Q: What does r²SCAN+SOC give for HfTiNb8 (space group Cmmm)?
A: The density of states within about 0.4 eV of the Fermi level is 1.424 states/eV per atom.

Q: What does GGA-PBEsol give for ordered Ba0.5Ca0.5F2 (space group I41/amd, No. 141) (on the lattice of SrCaF4)?
A: The lowest optical phonon at the zone centre (negative if imaginary) is 115.7 cm⁻¹.

Task: estimate the r²SCAN result for Ag2GaScS4 (space group I-4) (on the lattice of Ag2GaAlS4).
Answer: mean distance to the nearest neighbour 2.327 Å and mean distance from the Sc site to its 4 nearest neighbours 2.412 Å

Task: estimate the HSE result for HgF2 (space group Pnma, No. 62) (+3% uniaxial strain along [100], other dimensions held) (remark: without LO-TO splitting).
Answer: highest zone-center phonon 370 cm-1

Q: What does HSE06+BSE give for BaHfV2O8 (space group P-3m1, No. 164) (+2% biaxial strain in the (10-10) plane, other dimensions held)?
A: The binding energy of the lowest direct exciton is 1.370 eV, the energy of the lowest bright exciton is 3.626 eV and the refractive index at 589 nm with excitons is 2.034.

Q: What does r²SCAN give for BaMoAsO6 (space group P312, No. 149) (remark: without LO-TO splitting)?
A: The highest zone-center phonon is 737 cm-1.

Task: estimate the GGA-PBEsol result for ordered CaSi0.5Ge1.5O5 (space group P-1, No. 2).
Answer: static dielectric constant 12

Task: estimate the r²SCAN+D3(BJ)-ATM result for CuInSn (space group P4/nmm, No. 129).
Answer: volume 21 Å³/atom

Task: estimate the r²SCAN+rVV10 result for Al3BN4 (space group R3m, No. 160).
Answer: theoretical band gap 3.6 eV

Q: What does r²SCAN give for Ca4CuAu3Ga2 (space group Cm, No. 8)?
A: The theoretical band gap is 0.0 eV.

Q: What does vdW-DF2 give for TiZn2Ga (space group P4/mmm, No. 123) (on the lattice of VZn2Ga) (remark: without LO-TO splitting)?
A: The highest zone-center phonon is 257 cm-1.

Q: What does HSE give for CuAu3Sn4Sb4 (space group P-43m, No. 215)?
A: The volume is 25 Å³/atom.

Q: What does r²SCAN give for ordered BeTe0.75Se0.25 (space group Amm2, No. 38) (+2% biaxial strain in the (010) plane)?
A: The lowest optical phonon at the zone centre (negative if imaginary) is 30.14 cm⁻¹.

Task: estimate the GGA-PBEsol result for YCu3Al2 (space group Cmmm, No. 65).
Answer: density of states within about 0.2 eV of the Fermi level 0.385 states/eV per atom, shear modulus (Hill average) 66.17 GPa, Young's modulus (Hill average) 166.6 GPa, Drude plasma energy (mean over directions) 5.360 eV, resistivity times mean free path, ρλ (mean over directions) 11.71 10⁻¹⁶ Ω m² and Poisson's ratio (Hill average) 0.259

Q: What does HSE give for InTe (space group Fm-3m, No. 225)?
A: The theoretical band gap is 0.0 eV.
In experiments on InTe (tetragonal TlSe-type, I4/mcm), the band gap is 0.4 eV (77 K, scanning tunnelling spectroscopy).

Q: What does r²SCAN give for InGa2BAs4 (space group Cm, No. 8) (remark: doubtful: the gap is so narrow that the bands may be inverted)?
A: The hole mass (harmonic mean over directions) is 0.072 m_e.

Task: estimate the SCAN+rVV10 result for TiSiC2 (space group R3m, No. 160) (+1% biaxial strain in the (0001) plane).
Answer: theoretical smallest direct gap 1.398 eV

Q: What does GGA-PBEsol give for SrCdF4 (space group I41/a) (remark: doubtful)?
A: The hole mass (harmonic mean over directions) is 4.131 m_e.

Task: estimate the WC result for Si2SO3 (space group C2, No. 5).
Answer: energy of mixing from SiS2 and SiO2 in the I-42d structure 67.38 meV/atom

Task: estimate the OFR2 result for ScTaO4 (space group I-4m2, No. 119).
Answer: theoretical band gap 2.8 eV

Task: estimate the GGA-PBEsol result for ordered Mg0.4Cd0.6S0.8Se0.2 (space group R3m, No. 160) (+1.5% biaxial strain in the (10-10) plane).
Answer: lowest optical phonon at the zone centre (negative if imaginary) 26.40 cm⁻¹

Task: estimate the WC result for wurtzite CdO (space group P63mc) (started as Cmc21).
Answer: volume 16 Å³/atom
When CdO (Fm-3m) is measured, the volume is 12.95 Å³/atom (diffraction).

Q: What does PET-MAD-S 1.6 (machine-learned potential) give for Cu2GeSTeSe (space group P21, No. 4) (on the lattice of Cu2SnSTeSe) (remark: without LO-TO splitting)?
A: The highest zone-center phonon is 270 cm-1.

Task: estimate the GGA-PBEsol result for MgBe2As2 (space group P-3m1, No. 164).
Answer: theoretical smallest direct gap 2.412 eV